Calculations on MgAl2H8 in P-3m1 with r2SCAN+rVV10 yield a mean net atomic charge of Mg from Bader analysis of 1.69 e, a mean net atomic charge of Al from Bader analysis of 2.31 e and a mean net atomic charge of H from Bader analysis of -0.79 e. Calculations on Ta4AlSe8 in F-43m with DFT-r2SCAN yield a calculated density of 8.08 g cm⁻³. With r2SCAN+U+rVV10, we obtain for FeMn5MgO12 in P1 an E above hull of 103 meV atom⁻¹ and a calculated density of 4.47 g cm⁻³. Calculations on InSe3 in P1 with r2SCAN+rVV10 yield a mean net atomic charge of In from Bader analysis of 1.11 e and a mean net atomic charge of Se from Bader analysis of -0.37 e. With DFT-r2SCAN, we obtain for Pt8Zn2Sb in C2/m an electronic density of states at the Fermi level N(E_F) of 0.65 per eV per atom. Calculations on ordered Hf1.5Zr0.5Ag in P4mm with DFT-r2SCAN yield an unscreened free-carrier plasma energy ħω_p of 3.51 eV, a minimum unscreened ħω_p over polarizations of 3.26 eV, a position of the lowest plasmon resonance of 13.42 eV, a solar-weighted absorptance of an optically thick sample of 44 %, a visible light transmission (VLT) through a 10 nm film of 21 % and a hyperbolic window width of 0.00 eV. With DFT-r2SCAN, we obtain for CoHf6Sb2 in P-62m an absorption cross section per particle volume (C_abs/V) for a small sphere immersed in water, 400 to 700 nm of 14 μm²/μm³ and an absorption cross section per particle volume (C_abs/V) for a small sphere immersed in water, 700 to 1350 nm of 4.5 μm²/μm³. Calculations on Ti2CsCl7 in P21/m with r2SCAN+U+rVV10 yield an atomic volume of 26.5 A^3/atom. In the lab, Ti2CsCl7 (P2/c) shows a volume of 26.16 Å³/atom (diffraction). With r2SCAN+U, we obtain for VY2O5 in C2/c a distance between the nearest vanadium and oxygen atoms of 1.76 angstrom and a distance between the nearest yttrium and oxygen atoms of 2.19 angstrom. With r2SCAN+U, we obtain for MnCrO4 (manganese(II) chromate) in Cmcm a formation energy per atom of -1.89 eV per atom. With DFT-HSE06, we obtain for AuPO4 in C2/c a computed minimum vertical gap between the valence and conduction bands of 3.56 eV, a computed E_gap with SO coupling of 3.64 eV and a computed E_g^dir (with SOC) of 3.64 eV. Calculations on C4H6O4Zn in P21/c with r2SCAN+rVV10 yield a CB effective mass m_n* within the layers of 4.8 m_0, an electron DOS effective mass of 5.3 m_0, an effective density of states in the conduction band at room temperature of 3.1e+20 cm⁻³, a splitting between the lowest and second-lowest conduction bands of 0.00 eV, a hole effective mass of 4.9 m_0 and an in-plane hole mass of 3.3 m_0. With DFT-r2SCAN, we obtain for La5CO4 in Immm a V_zz at the C nucleus of 0.77 ×10²¹ V/m² and an EFG asymmetry parameter η at the C site of 0.44. With r2SCAN+rVV10, we obtain for SbTeSe3 in P21/m a mean net atomic charge of Sb from Bader analysis of 0.96 e, a mean net atomic charge of Te from Bader analysis of 0.57 e and a mean net atomic charge of Se from Bader analysis of -0.51 e. With DFT-r2SCAN, we obtain for Ru4MnVSi2 in R-3m an absorption cross section per particle volume (C_abs/V) for a small sphere immersed in water, 400 to 700 nm of 6.5 μm²/μm³ and an absorption cross section per particle volume (C_abs/V) for a small sphere immersed in water, 700 to 1350 nm of 1.9 μm²/μm³. Calculations on NiCu in C2/m with DFT-r2SCAN yield an elastic constant C44 of 68.0 GPa, an elastic constant C55 of 82.1 GPa, an elastic constant C66 of 51.6 GPa, an elastic constant C15 of 32.4 GPa, an elastic constant C25 of -21.9 GPa and an elastic constant C35 of -14.1 GPa.